DFT results

Hf3Zr in Pmm2 (at 2 GPa) was studied in PBE+SOC, where its density of states within about 0.2 eV of the Fermi energy equals 0.811 states/eV per atom and its avg. Fermi velocity vF equals 3.212 10⁵ m/s.
Within PBE+D3, HAsS3 in R-3 is found to have a formation energy per atom of 0.21 eV/atom.
Within LDA (VWN), MoZrS4 in P-6m2 (remark: doubtful) is found to have a density of states within about 0.2 eV of the Fermi energy of 0.197 states/eV per atom.
As measured, SiO2 (amorphous) has an electron mass of 0.5 m_e (film, tunnelling effective mass, thermally grown thin oxide, Fowler-Nordheim tunnelling). Within DFT (r2SCAN), silica in C2221 ((100) plane strained biaxially by -4.5%, remaining dimensions unchanged) is found to have an electron effective mass m* of 0.53 m0.
Within DFT (PBEsol), CdPbSSe in Pmm2 (remark: doubtful) is found to have a hole effective mass mh* harmonically averaged over directions of 0.701 m0.
Within rev-vdW-DF2, MoSeTe in P3m1 is found to have a formation energy per atom of -0.27 eV/atom.
A two-dimensional crystal of BiSbSeTe2 was studied in r²SCAN+D3(BJ), where its electron effective mass m* equals 0.11 m0.
Measurements on unstrained BN (F-43m) find a volume of 5.91 Å³/atom (diffraction). w-boron nitride (biaxially strained by +1% in the (10-10) plane) was studied in DFT-LDA, where its average volume per atom equals 5.9 Å^3/atom.
Within MACE-MPA-0 (machine-learned potential), GeTiO4 in P21/c is found to have a formation energy per atom of -2.46 eV/atom.
Within MACE-MPA-0+D3(BJ) (machine-learned potential), TlInP2 in R3m (+2% biaxial strain in the (11-20) plane, other dimensions held) is found to have an elastic strain energy of 9.793 meV/atom and a mean in-plane normal stress in the tension-positive convention of 2.827 GPa.
AlRuLa2O6 in P4/mmm was studied in rSCAN, where its density of states within about 0.2 eV of the Fermi energy equals 0.167 states/eV per atom and its spin polarization around the Fermi energy equals -86.80 %.
Ba2MnS3 in P-6 was studied in DFT (PBE) (remark: doubtful: the gap is so narrow that the bands may be inverted), where its electron effective mass m* equals 0.55 m0.
Within DFT (PBEsol), W3Mo2Si10 in Fmmm (+4.5% uniaxial strain along [100]) is found to have a lattice parameter along the a axis of 4.729 angstrom, a lattice constant b of 7.774 angstrom, a lattice parameter c of 22.52 angstrom, a mass density of 8.218 g/cc, a ⟨dNN⟩ of 2.573 angstrom and a shortest Mo–X distance (X in the first shell) of 2.583 angstrom.
Within DFT-LDA, SbVS4 in P-6m2 is found to have a density of states within about 0.2 eV of the Fermi energy of 0.685 states/eV per atom, a spin polarization around the Fermi energy of -21.12 % and a highest spin magnetic moment among all atomic sites of 0.464 μ_B.
Within hybrid DFT (HSE06), tetragonal PbTiO3 in P4mm is found to have a calculated E_gap of 2.73 eV.
Within DFT (PBE), PtMnAs in F-43m is found to have a lowest optical-branch frequency at the BZ center (negative for an imaginary mode) of 163.7 cm⁻¹.
Within DFT (PBE), WTi3Zr3N7 in Cm is found to have a formation energy per atom of -1.44 eV/atom.
CuAu-ordered Al0.5In0.5As (uniaxially strained by -0.8% along [110]) was studied in DFT (PBE), where its hole effective mass mh* harmonically averaged over directions equals 0.119 m0, its elastic strain energy equals 0.367 meV/atom and its uniaxial tensile stress (negative in compression) equals -0.454 GPa.
Within DFT-LDA, AlInO3 in R32 (uniaxially strained by +2.25% along [0001]) is found to have an elastic strain energy of 4.009 meV/atom and a uniaxial tensile stress (negative in compression) of 5.595 GPa.
Pb3Cd4Sr4Te3 in Cm was studied in DFT (PBE), where its calculated E_gap equals 0.00 eV.
LiAuTe in Fddd (+3% uniaxial strain along [010], other dimensions held) was studied in DFT (PBE), where its ⟨dNN⟩ equals 2.721 angstrom, its shortest Te–X distance (X in the first shell) equals 2.611 angstrom and its maximum first-shell Te–neighbour separation r_max equals 2.992 angstrom.
Within DFT (PBE), lead zirconate in Pnma (uniaxially strained by +2% along [010]) is found to have a calculated E_gap of 2.76 eV.
Within AM05, Li4Tl2CS in R-3m is found to have a density of states within about 0.2 eV of the Fermi energy of 0.267 states/eV per atom.
Al2MnB6 in C2/m was studied in DFT (PBEsol), where its density of states within about 0.2 eV of the Fermi energy equals 0.288 states/eV per atom and its spin polarization around the Fermi energy equals 21.04 %.
Zn4SbB3O10 in Cm (uniaxially strained by +3% along [100]) was studied in PET-MAD-S 1.6 (machine-learned potential), where its average volume per atom equals 11.1 Å^3/atom.
In the lab, ZrC (rock salt, Fm-3m) shows a bulk modulus of 223 GPa (single crystal, from measured single-crystal elastic constants). Within DFT (PBEsol), zirconium carbide in P63/mmc is found to have a bulk modulus B0 of 184 GPa.
NbVN2 in Pmm2 was studied in DFT (PBEsol), where its average volume per atom equals 9.5 Å^3/atom.
manganese sulfide in I-4m2 was studied in DFT (PBEsol), where its calculated E_gap equals 0.73 eV.
Within DFT (PBEsol), AlYN2 in R-3m is found to have a calculated lowest direct bandgap of 2.027 eV.
Within MACE-MPA-0 (machine-learned potential), ordered Cd2Sn0.5Si0.5O4 in P2/m is found to have a formation energy per atom of -1.61 eV/atom.
Within DFT (PBE), Cs2SnBr6 in Fm-3m is found to have a ν_VRH of 0.278, a polycrystalline P-wave velocity of 1.806 km s⁻¹, a transverse elastic wave velocity in the polycrystal of 1.002 km s⁻¹ and an elastic-constant Debye temperature TD of 97.49 K.
Within DFT-LDA, Al8NAs4Sb3 in P3m1 (lattice parameters set to Ga8NAs4Sb3 values) is found to have a density of states within about 0.4 eV of the Fermi energy of 0.076 states/eV per atom.